Simulation summary

[WC] tetragonal V5B2Si (I4/mcm), +2.4% [100] uniaxial strain: density of states N(E) averaged over approximately E_F ± 0.4 eV = 0.494 states/eV per atom
[HSE06@PBE] CdZnSe2 (P3m1): computed energy band gap = 1.52 eV [experimental value: CdZnSe2 (alloy, F-43m): band gap = 2.1 eV (experimental value quoted from Adachi's 2009 compilation)]
[PBE0] cubic AlN (F-43m), biaxial ε_∥ = -1%, (111) plane: computed energy band gap = 5.27 eV [experimental value: unstrained AlN (zinc blende, F-43m): band gap = 5.34 eV (indirect)]
[rev-vdW-DF2] HfSiCSn (Pmm2): atomic volume = 18.3 A^3/atom